DFT results

We ran EAM (force field) on Ti2AgCu (P4mm) (remark: doubtful: it relaxed to a cell whose proportions differ from the given one's by over 8%) and found that its incompressibility is 97 GPa.
We ran rSCAN on In3Al3N4As2 (#156) (remark: doubtful: it includes the strain energy of another functional's geometry) and found that its formation energy is -0.38 eV atom⁻¹.
We ran LDA on IrSe2 (#164) (+1.2% biaxial strain parallel to (0001)) and found that its N(EF) is 0.612 states/eV per atom, its average vF is 4.331 10⁵ m/s, its total energy per atom referenced to zero strain is 3.592 meV atom⁻¹ and its ⟨σ∥⟩ (tension positive) is 2.615 GPa.
When unstrained BaTiO3 (tetragonal, P4mm) is measured, the smallest direct gap is 3.13 eV (single crystal, 298 K, from k^2 extrapolation, optical absorption edge). We ran GW (G0W0@LDA) on rhombohedral BaTiO3 (R3m) (+1.5% shear strain between [0001] and [11-20]) and found that its calculated minimum direct band gap is 4.758 eV.
When Pb4SnS4Se (#160) (under biaxial strain of -2.4% in the (11-20) plane, other dimensions fixed) is calculated with PBE, the total energy per atom referenced to zero strain is 12.93 meV atom⁻¹ and the ⟨σ∥⟩ (tension positive) is -3.281 GPa.
Measurements on ZnTe (P63mc) find a band gap of 2.3 eV (nanostructure, micro-photoluminescence of single nanowires at room temperature). When hexagonal ZnTe (#186) is calculated with PBEsol+U, the calculated band gap Eg is 1.07 eV.
When Cs6FeZnCl10 (I-42m) is calculated with PBEsol, the formation energy is -1.71 eV atom⁻¹.
We ran PBE+U on LiNiAlF6 (#150) and found that its largest single-site spin moment (m_max) is 1.850 Bohr magnetons.
We ran GLLB-SC on MgPbCl2Br2 (#8) and found that its electron effective mass is 1.22 mₑ.
We ran BLYP+D3 on Na2CuP (#63) (+1.2% [100] uniaxial strain) and found that its hole eff. mass (directional harmonic avg.) is 0.620 mₑ.
We ran PET-OMAD-S (machine-learned potential) on Nb2AsP (#8) (+2% [100] uniaxial strain) and found that its atomic volume is 16.5 Å³ per atom.
When IrCoSi2 (#31) is calculated with r2SCAN, the atomic volume is 12.8 Å³ per atom.